Crystal	Space group	Case	Functional	Remark	Result	experiment
tetragonal Sc₃HfZn₄	P4/mmm, #123	-	r2SCAN+SOC	-	V/N 18.2 Å³ per atom	-
monoclinic Nb₄Pt₂In₅	P2/m, #10	-	vdW-DF2	-	mean density of states in a window of roughly ±0.4 eV centred on E_F 0.576 states/eV per atom	-
rhombohedral Mn₂Fe₂Ni₃	R3m, #160	-	PET-OMat-S (machine-learned potential)	-	K_0 131 GPa	-
rhombohedral Mg₄Pb₃S₆Se	R3m, #160	-	DFT-PBEsol	-	V/N 27.4 Å³ per atom	-
tetragonal Pb₂TiO₄	I4/mmm, #139	P = 12 GPa	DFT-HSE06	-	lattice parameter along the a axis 3.807 angstrom; c-axis length 12.55 angstrom; crystallographic density D_x 9.610 g cm⁻³; average nearest-neighbor distance 2.070 angstrom; minimum distance from O to its nearest neighbors 1.904 angstrom; longest O bond length in the first coordination shell 1.965 angstrom	-
cubic Mg₆SnO₈	Fm3̄m, #225	ε_biax = -0.75% in the (001) plane	DFT-r2SCAN	-	V/N 10.2 Å³ per atom	-
SrAuSi2	Cmcm	-	SevenNet-0 (machine-learned potential)	without LO-TO splitting	highest phonon wavenumber at q = 0 (without LO–TO splitting) 346 cm^-1	-
rhombohedral VHfCN	R3m, #160	+1.5% uniaxial strain parallel to [11̄00]	PET-MAD-S 1.6 (machine-learned potential)	-	V/N 10.5 Å³ per atom	-
monoclinic CsAgAu₂Se₂	C2/c, #15	-	DFT-PBEsol	-	electron effective mass 0.40 mₑ	-
trigonal ZrTaSTe₃	P3m1, #156	ε_biax = -3% in the (0001) plane	optB88-vdW	-	mean density of states in a window of roughly ±0.2 eV centred on E_F 0.668 states/eV per atom; mean in-plane normal stress in the tension-positive convention -3.312 GPa	-
monoclinic VSnSe₂Te₂	P2/m, #10	-	r2SCAN+D3(BJ)	not the ground state; doubtful: it relaxed to a cell whose proportions differ from the given one's by over 8%	V/N 26.7 Å³ per atom	-
tetragonal Ca₃Ag₂In	P4/mmm, #123	-	PET-OMat-S (machine-learned potential)	-	C44 22.85 GPa; ν_H 0.281; longitudinal wave speed c_L in a polycrystal 3.576 km s⁻¹; polycrystalline shear wave velocity 1.972 km s⁻¹; Debye temperature from elastic constants 218.8 K	-
tetragonal Fe₃CoAl₄	P4/mmm, #123	P = 8 GPa	DFT-PBEsol	-	V/N 11.0 Å³ per atom	-
C40 chromium disilicide	-	ε_biax = -1.5% in the (0001) plane	DFT-PBEsol	-	V/N 11.3 Å³ per atom	unstrained CrSi2 (P6422): volume 12.02 Å³/atom (diffraction)
monoclinic MgMn₂Hg₂Te₅	Cm, #8	AFM, alternating (010) planes	DFT-r2SCAN	-	V/N 33.5 Å³ per atom	-
rhombohedral CO₂ (carbon dioxide)	R3̄m, #166	P = 1 GPa	DD-PBE0	-	calculated lowest direct band-gap energy E_dir 12.75 eV	-